{"formula": "Sr₂IrO₄", "sg": "I4/mmm", "xc": "DFT (LDA)", "formation energy [eV/atom]": -2.5}
{"formula": "CrSO4", "sg": "C2/c", "xc": "mBEEF", "formation energy [eV/atom]": -1.8}
{"formula": "ScP", "sg": "P6₃/mmc", "expt.": "ScP (Fm-3m): formation enthalpy = -343 kJ/mol (298 K, Knudsen effusion at 1767-2209 K)", "xc": "RPA@r2SCAN", "formation energy [eV/atom]": -1.5}
{"formula": "Bi₂STeH₂", "sg": "P3̄m1", "xc": "DFT (r2SCAN)", "formation energy [eV/atom]": 0.2}
{"formula": "W2Mo2STe7", "sg": "P3m1", "xc": "r2SCAN+rVV10", "formation energy [eV/atom]": -0.3}
{"formula": "PtTaS₂Se₂", "sg": "C2/m", "xc": "DFT (LDA)", "remark": "doubtful: it includes the strain energy of another functional's geometry", "formation energy [eV/atom]": -0.6}
{"formula": "Rh4CuZnGa2", "sg": "P4/mmm", "xc": "BLYP", "remark": "doubtful: it includes the strain energy of another functional's geometry", "formation energy [eV/atom]": -0.4}
{"formula": "ScMnSnN", "sg": "P6̄m2", "xc": "DFT (r2SCAN)", "formation energy [eV/atom]": -0.9}